Task: estimate the LDA result for TiNbGa2 intermetallic (Pmmm).
Answer: electronic density of states near the Fermi level (within about 0.2 eV) 0.505 states/eV per atom and average Fermi velocity 4.687 10⁵ m/s

Measurements on Co2B (I4/mcm) find an ordered moment of 0.764 μB (for Co, saturation magnetization).
Q: What does LDA (VWN) give for cobalt boride (Co2B) (I4/mcm)?
A: The electronic density of states near the Fermi level (within about 0.2 eV) is 1.085 states/eV per atom, the spin polarization near EF is -46.92 % and the largest on-site spin moment is 0.783 Bohr magnetons.

Task: estimate the r²SCAN result for tantalum carbide (TaC) (F-43m).
Answer: electronic density of states near the Fermi level (within about 0.2 eV) 0.313 states/eV per atom and average Fermi velocity 7.722 10⁵ m/s

Task: estimate the LDA result for Mg2GeZnS4 (P4mm) (+1.5% [100]/[001] shear strain) (remark: doubtful: the cells may differ in a second way, such as a distortion that only some of them made, so their differences needn't come from the stated change).
Answer: electronic density of states near the Fermi level (within about 0.2 eV) 0.050 states/eV per atom and energy difference ΔE with respect to the unstrained lattice 0.370 meV atom⁻¹

Q: What does LAK give for AuInSn3 intermetallic (Cc) (under uniaxial strain of -1.5% in the [001] direction, other dimensions fixed)?
A: The electronic density of states near the Fermi level (within about 0.2 eV) is 0.353 states/eV per atom.

Q: What does PBE give for cobalt silicide (Co2Si) (Fm-3m)?
A: The electronic density of states near the Fermi level (within about 0.2 eV) is 1.420 states/eV per atom, the average Fermi velocity is 2.967 10⁵ m/s, the spin polarization near EF is -42.41 %, the largest on-site spin moment is 0.290 Bohr magnetons, the ħω_p (directional average) is 6.038 eV and the directionally averaged resistivity–mean free path product is 5.138 10⁻¹⁶ Ω m².

Task: estimate the PBE result for Sc5N4P (R-3m) (+4.5% isotropic strain within the (11-20) plane).
Answer: electronic density of states near the Fermi level (within about 0.2 eV) 0.174 states/eV per atom, energy difference ΔE with respect to the unstrained lattice 48.31 meV atom⁻¹ and mean in-plane stress σ∥ (positive = tensile) 13.12 GPa

Task: estimate the PBE+D3(BJ) result for Bi2Te3-type In2Te3.
Answer: electronic density of states near the Fermi level (within about 0.2 eV) 0.272 states/eV per atom

Q: What does PBEsol give for Ru3Rh intermetallic (Pm-3m)?
A: The electronic density of states near the Fermi level (within about 0.2 eV) is 0.947 states/eV per atom and the average Fermi velocity is 6.286 10⁵ m/s.

Q: What does WC give for sodium bismuth ruthenium oxide (NaBiRu2O6) (Cmm2)?
A: The electronic density of states near the Fermi level (within about 0.2 eV) is 0.531 states/eV per atom.

Task: estimate the LDA result for Cu3CS (Pmmm).
Answer: electronic density of states near the Fermi level (within about 0.2 eV) 0.620 states/eV per atom

Q: What does LDA+SOC give for an atomically thin sheet of WReS2Se2?
A: The electronic density of states near the Fermi level (within about 0.2 eV) is 0.482 states/eV per atom.

Task: estimate the PBE+D3(BJ) result for WPCl (P-6m2).
Answer: electronic density of states near the Fermi level (within about 0.2 eV) 0.652 states/eV per atom

Task: estimate the LAK result for Hf2TiCN2 (I4mm).
Answer: electronic density of states near the Fermi level (within about 0.2 eV) 0.295 states/eV per atom

Q: What does LDA give for rocksalt NbC?
A: The electronic density of states near the Fermi level (within about 0.2 eV) is 0.373 states/eV per atom and the average Fermi velocity is 7.995 10⁵ m/s.

Q: What does r²SCAN give for HfTa2Nb2N5 (R-3m)?
A: The electronic density of states near the Fermi level (within about 0.2 eV) is 0.396 states/eV per atom.

Measurements on unstrained InMnO3 (hexagonal manganite, P63cm) find an ordered moment of 3.25 μB (for Mn, 1.5 K, neutron powder diffraction).
Task: estimate the PBE+U result for indium manganese oxide (InMnO3) (P63/mmc) (-2.4% (0001) biaxial strain, out-of-plane dimension fixed) (remark: not the ground state).
Answer: electronic density of states near the Fermi level (within about 0.2 eV) 0.073 states/eV per atom, spin polarization near EF 100 %, largest on-site spin moment 3.432 Bohr magnetons, energy difference ΔE with respect to the unstrained lattice 17.24 meV atom⁻¹ and mean in-plane stress σ∥ (positive = tensile) -9.978 GPa

Task: estimate the LDA (VWN) result for EuPdCdCu intermetallic (F-43m) (remark: doubtful).
Answer: electronic density of states near the Fermi level (within about 0.2 eV) 1.126 states/eV per atom and spin polarization near EF 67.09 %

Task: estimate the r²SCAN+D4 result for C16 Al2Cu (under 9 GPa).
Answer: electronic density of states near the Fermi level (within about 0.2 eV) 0.298 states/eV per atom

Q: What does GFN1-xTB (tight binding) give for PbSi3C2Ge2 (Cmm2) (-3% uniaxial strain along [001], other dimensions held)?
A: The electronic density of states near the Fermi level (within about 0.2 eV) is 0.262 states/eV per atom, the energy difference ΔE with respect to the unstrained lattice is 8.132 meV atom⁻¹ and the uniaxial stress (+ tensile, − compressive) is -5.040 GPa.

Q: What does WC give for NiW intermetallic (P4/mmm) (lattice parameters set to NiFe values)?
A: The electronic density of states near the Fermi level (within about 0.2 eV) is 0.813 states/eV per atom, the average Fermi velocity is 4.966 10⁵ m/s and the largest on-site spin moment is 0.000 Bohr magnetons.

Task: estimate the revPBE result for HfCrCN (P3m1) (on the lattice of HfMoCN) (remark: doubtful).
Answer: electronic density of states near the Fermi level (within about 0.2 eV) 0.493 states/eV per atom and average Fermi velocity 2.785 10⁵ m/s

Task: estimate the PBEsol result for V (Im-3m) (+1.5% biaxial strain in the (110) plane, other dimensions held).
Answer: electronic density of states near the Fermi level (within about 0.2 eV) 1.766 states/eV per atom, average Fermi velocity 3.950 10⁵ m/s, energy difference ΔE with respect to the unstrained lattice 7.063 meV atom⁻¹ and mean in-plane stress σ∥ (positive = tensile) 5.919 GPa

Q: What does PBEsol+D3(BJ) give for SnAl2 intermetallic (Immm)?
A: The electronic density of states near the Fermi level (within about 0.2 eV) is 0.451 states/eV per atom and the average Fermi velocity is 13.89 10⁵ m/s.

Q: What does BLYP give for tungsten molybdenum nitride (W2MoN3) (Amm2)?
A: The electronic density of states near the Fermi level (within about 0.2 eV) is 0.576 states/eV per atom.

Q: What does LDA give for ordered Hf0.5Zr0.5Cl3 (P312) (under 1.5 GPa)?
A: The electronic density of states near the Fermi level (within about 0.2 eV) is 0.659 states/eV per atom.

Q: What does PBE give for PtMoSe3Te (P3m1)?
A: The electronic density of states near the Fermi level (within about 0.2 eV) is 0.434 states/eV per atom.

Q: What does r²SCAN give for B2 ZrRu (Pm-3m) (+1.2% biaxial strain in the (001) plane)?
A: The electronic density of states near the Fermi level (within about 0.2 eV) is 0.266 states/eV per atom, the average Fermi velocity is 7.135 10⁵ m/s, the energy difference ΔE with respect to the unstrained lattice is 6.207 meV atom⁻¹ and the mean in-plane stress σ∥ (positive = tensile) is 4.772 GPa.

Task: estimate the PBEsol result for MnRhCuSn (F-43m) (at 15 GPa).
Answer: electronic density of states near the Fermi level (within about 0.2 eV) 0.539 states/eV per atom, average Fermi velocity 4.713 10⁵ m/s, spin polarization near EF -20.86 % and largest on-site spin moment 3.332 Bohr magnetons

Task: estimate the PBE result for Mn6IrPt intermetallic (P-6m2).
Answer: electronic density of states near the Fermi level (within about 0.2 eV) 0.787 states/eV per atom

Task: estimate the PBE result for lanthanum boride (LaB2) (P6/mmm) (-1.5% isotropic strain within the (11-20) plane).
Answer: electronic density of states near the Fermi level (within about 0.2 eV) 0.527 states/eV per atom, average Fermi velocity 5.479 10⁵ m/s and mean in-plane stress σ∥ (positive = tensile) -4.161 GPa

Q: What does PBEsol give for Cr3Fe3GaBi intermetallic (Pm) (under uniaxial strain of -1.5% in the [100] direction) (remark: doubtful)?
A: The electronic density of states near the Fermi level (within about 0.2 eV) is 0.872 states/eV per atom, the spin polarization near EF is 6.13 %, the largest on-site spin moment is 1.877 Bohr magnetons, the energy difference ΔE with respect to the unstrained lattice is 2.296 meV atom⁻¹ and the uniaxial stress (+ tensile, − compressive) is -2.135 GPa.